{"compound": "TiIn3N4", "space_group": "Pm-3m", "method": "GFN1-xTB (tight binding)", "frequency of the lowest Γ-point optical mode (negative values denote imaginary frequencies) [cm^-1]": -284.5}
{"compound": "ZrVTe8", "space_group": "P422", "system": "uniaxial strain ε = -1% along [110]", "method": "DFT-PBEsol", "density of electronic states g(E) within roughly 0.2 eV on either side of the Fermi level [states/eV per atom]": 0.373, "spin polarization near EF [%]": 15.91, "largest local spin magnetic moment μ_spin [Bohr magnetons]": 0.636, "strain energy per atom [meV/atom]": 0.633, "applied uniaxial stress (σ > 0 for tension) [GPa]": -0.796}
{"compound": "WSnO4", "space_group": "Pnna", "system": "+1.2% biaxial strain in the (010) plane", "method": "DFT-PBEsol", "average electron effective mass [m0]": 2.62}
{"compound": "rock salt zinc selenide", "experiment": "ZnSe (F-43m): volume 22.55 Å³/atom (diffraction)", "method": "rev-vdW-DF2", "volume per atom [Å³/atom]": 19.3}
{"compound": "Zr2Si4C3Ge3", "space_group": "P3m1", "method": "DFT-PBE", "density of electronic states g(E) within roughly 0.4 eV on either side of the Fermi level [states/eV per atom]": 0.300}
{"compound": "BaNi2P2O8", "space_group": "R-3", "experiment": "volume 11.98 Å³/atom (173 K, diffraction)", "method": "CHGNet 0.3.0 (machine-learned potential)", "volume per atom [Å³/atom]": 12.6}
{"compound": "InAlGaP3", "space_group": "Cm", "method": "DFT (LDA)", "directionally averaged hole effective mass (harmonic mean) [m0]": 0.290}
{"compound": "In3Ga3N4As2", "space_group": "P3m1", "system": "(10-10) in-plane biaxial strain of +1%", "method": "DFT-PBE", "volume per atom [Å³/atom]": 17.9}
{"compound": "PdCuSnBi", "space_group": "P3m1", "method": "WC", "calculated energy gap [eV]": 0.00}
{"compound": "rock salt titanium carbide", "space_group": "Fm-3m", "experiment": "volume 10.13 Å³/atom (diffraction)", "method": "DFT-PBEsol", "volume per atom [Å³/atom]": 9.9}
{"compound": "SrZrO3", "space_group": "Pm-3m", "system": "on the lattice of SrTiO3", "method": "LAK", "frequency of the lowest Γ-point optical mode (negative values denote imaginary frequencies) [cm^-1]": -134.1}
{"compound": "Pb2ZrTiO6", "space_group": "P4/mmm", "system": "started as Pmmm", "method": "LAK", "total energy with respect to the P4/mmm structure [meV/atom]": 0.00}
{"compound": "Au2PbSb2", "space_group": "Cmcm", "method": "DFT-PBE", "formation energy [eV per atom]": 0.15}
{"compound": "LaBiGa2O6", "space_group": "P4/mmm", "method": "PET-OMat-S (machine-learned potential)", "volume per atom [Å³/atom]": 11.9}
{"compound": "MnTe", "space_group": "P63/mmc", "system": "at 3 GPa", "experiment": "MnTe (P63/mmc) at ambient pressure: band gap 1.3 eV (approximate)", "method": "DFT (LDA)", "calculated energy gap [eV]": 0.00}
{"compound": "HfTaNb2N4", "space_group": "P2/m", "system": "at a pressure of 2.5 GPa", "method": "DFT-PBE", "volume per atom [Å³/atom]": 10.9}
{"compound": "MnFeNi2", "space_group": "Pmmm", "system": "biaxially strained by +2% in the (001) plane, cell otherwise fixed", "method": "LDA (VWN)", "net spin moment [Bohr magnetons per atom]": 0.00}
{"compound": "LiNaTa2O6", "space_group": "P4/mmm", "method": "DFT-PBE", "Hill shear modulus [GPa]": 106.5, "VRH Young's modulus [GPa]": 270.5, "c11 [GPa]": 445.2, "c12 [GPa]": 72.34, "c13 [GPa]": 71.39}
{"compound": "RuCuAl4", "space_group": "Cmmm", "method": "LDA+SOC", "calculated energy gap [eV]": 0.00}
{"compound": "MnTaNbO6", "space_group": "P42nm", "method": "DFT-PBEsol", "remark": "doubtful", "directionally averaged hole effective mass (harmonic mean) [m0]": 1.315}
{"compound": "Fe2NiSi", "space_group": "F-43m", "system": "at a pressure of 10 GPa", "method": "DFT-PBEsol", "volume per atom [Å³/atom]": 10.3}
{"compound": "V3Te4", "space_group": "C2/m", "method": "DFT (LDA)", "calculated energy gap [eV]": 0.00}
{"compound": "W5Re12Fe12", "space_group": "I-43m", "method": "DFT-PBE", "unit cell dimension a [Å]": 9.311}
{"compound": "CuZr", "space_group": "Cm", "experiment": "CuZr (amorphous, metallic glass): density 7.33 g/cm³", "method": "DFT-PBEsol", "calculated density [g cm⁻³]": 7.608, "average distance from each atom to its closest neighbor [Å]": 2.618, "unit cell dimension a [Å]": 6.399, "b [Å]": 8.158, "unit-cell edge length c [Å]": 5.387, "β angle of the conventional unit cell [deg]": 106.0}